| Formula | Symmetry | Case | Theory | Remark | Result | expt. |
|---|---|---|---|---|---|---|
| WReS4 | P-6m2 | - | vdW-DF-cx | - | magnetization M 0.00 μ_B/atom | - |
| calcite-type InBO3 | - | - | DFT (PBE) | - | unit-cell edge length a 4.896 angstrom; c lattice constant 15.74 angstrom; calculated density 5.294 g/cc; nearest-neighbor distance averaged over all atoms 1.550 angstrom | a = 4.823, c = 15.456 Å (calcite type) |
| NbMo2GeSi5 | Cm | - | r2SCAN meta-GGA | - | heat of formation -0.38 eV/atom | - |
| ordered Sn0.5Ge2.5C | P3m1 | - | r2SCAN meta-GGA | doubtful: it includes the strain energy of another functional's geometry | heat of formation 1.10 eV/atom | - |
| MnFe2Co4Ni5 | Pmm2 | biaxial ε∥ = +0.8%, (001) plane | MEAM (force field) | - | mean atomic volume 11.3 Å3/atom | - |
| CrTi4NbN6 | P-3m1 | - | LAK | - | DOS within ~0.4 eV of EF 0.375 states/eV per atom; electron spin polarization in an energy window around EF -1.90 %; highest spin magnetic moment among all atomic sites 2.541 Bohr magnetons | - |
| ordered AlAs0.5Sb0.5 | P3m1 | - | PET-OMat-S+D3(BJ) (machine-learned potential) | without LO-TO splitting | highest optical phonon frequency at Γ 359 cm-1 | - |
| Cu2CoPtAl4 | Cmmm | biaxial ε∥ = +1%, (100) plane | DFT (PBEsol) | - | mean atomic volume 12.9 Å3/atom | - |
| Ti3Mo3Co7 | R3m | - | EAM (force field) | - | second-order elastic constant C44 48.69 GPa | - |
| BiI3 | P-3 | - | PBE+D3(BJ) | - | calculated minimum direct band gap 2.464 eV | BiI3 (R-3): smallest direct gap 1.96 eV (single crystal, spectroscopic ellipsometry) |
| CrCoB2 | Amm2 | - | DFT (PBE) | - | heat of formation -0.38 eV/atom | - |
| SnSe | - | freestanding sheet | DFT-LDA | - | ionisation energy 4.34 eV | - |
| YCoGe5 | P4/mmm | - | DFT (PBEsol) | doubtful: it includes the strain energy of another functional's geometry | heat of formation -0.30 eV/atom | - |
| InAsS4 | - | freestanding sheet | DFT (PBE) | - | unit-cell edge length a 3.550 angstrom; lattice constant b 6.296 angstrom; nearest-neighbor distance averaged over all atoms 2.457 angstrom; thickness t measured between outermost atomic centres 2.901 angstrom; min. As–1NN distance 2.399 angstrom; largest As–ligand distance in the first coordination shell 2.472 angstrom | - |
| MgZnHf2O6 | R3 | - | DFT (PBEsol) | without LO-TO splitting | highest optical phonon frequency at Γ 657 cm-1 | - |
| Hf2WMoN4 | C2/m | uniaxial [010] strain of +1.2% | r2SCAN meta-GGA | - | mean atomic volume 10.9 Å3/atom | - |
| ordered Si0.5Ge0.5 | P-6m2 | biaxial ε∥ = -1.6%, (0001) plane | r2SCAN meta-GGA | without LO-TO splitting | highest optical phonon frequency at Γ 476 cm-1 | Si0.5Ge0.5 (diamond-type random alloy, Fd-3m): highest zone-centre phonon 490 cm⁻¹ (film, 300 K, Raman scattering) |
| In2GaSb3 | I-4m2 | - | DFT (PBE) | - | lowest zone-center optical phonon frequency (negative if imaginary) 37.58 cm-1 | - |
| wurtzite GaAs | P63mc | -1.6% uniaxial strain along [1-100] | SevenNet-0 (machine-learned potential) | - | lowest zone-center optical phonon frequency (negative if imaginary) 65.14 cm-1 | - |
| ZrTiV2O8 | Imm2 | - | PW91 | - | magnetization M 0.17 μ_B/atom | - |
| CdSnO3 | Pnma | uniaxial [010] strain of +1.5% | r2SCAN meta-GGA | - | hole effective mass (harmonic mean over directions) 2.057 mₑ; strain energy 1.721 meV atom⁻¹; uniaxial normal stress (compression negative) 3.223 GPa | - |
| 3R-CuInO2 | - | biaxial ε∥ = +1%, (10-10) plane | r2SCAN meta-GGA | - | strain energy 2.230 meV atom⁻¹; average in-plane normal stress (+ tensile, − compressive) 2.748 GPa | - |
| Tl2CO3 | P6_3/mcm | - | r2SCAN meta-GGA | - | mean atomic volume 16.6 Å3/atom | - |
| stannite Cu2MnSnS4 | I-42m | biaxial ε∥ = +3%, (110) plane | DFT (PBEsol) | - | magnetization M 0.61 μ_B/atom | unstrained Cu2MnSnS4 (I-42m): saturation moment per atom 0.5875 μB (in a saturating field, 1.4 K, vibrating-sample magnetometry) |